Al1 In1 P2 [P-4m2, No. 115], uniaxial [001] strain of +1% by GW (G₀W₀@PBE) → calculated smallest direct gap 2.469 eV [experiment: In0.5Al0.5P (zincblende random alloy, F-43m): smallest direct gap 2.6 eV (film, low-temperature optical absorption)]
Rb4KNaAu2O2 [P4/mmm], -4.5% biaxial strain in the (001) plane, other dimensions held by PBEsol (remark: doubtful) → energy relative to the unstrained cell 21.94 meV/atom
N3 Nb2 Ti1 [C2/m, No. 12], C2/m atomic arrangement by PBE → formation energy -1.2 eV per atom
As1 F8 Ta1 [Cmmm, No. 65] by HSE06@PBE → calculated smallest direct gap 4.528 eV
epsilon-indium(II) selenide by PBEsol+D3(BJ) → bulk modulus 40 GPa [experiment: InSe (3-layer polytype, R3m): bulk modulus 35 GPa (ultrasonic measurement)]
zinc blende tin monocarbide by PBEsol → hole mass (harmonic mean over directions) 0.174 m_e, shear modulus (Hill average) 87.80 GPa, Young's modulus (Hill average) 216.2 GPa, elastic constant C11 209.2 GPa, elastic constant C12 96.73 GPa
cubic perovskite caesium magnesium fluoride by LDA → lowest optical phonon at the zone centre (negative if imaginary) 163.5 cm⁻¹, mean electronic relative permittivity 2.547, long-wavelength refractive index (mean over directions) 1.596, birefringence (extraordinary less ordinary index) 0.000
chalcopyrite cadmium silicon diarsenide, (001) plane strained biaxially by +3% by PBE (remark: without LO-TO splitting) → highest zone-center phonon frequency 361 cm⁻¹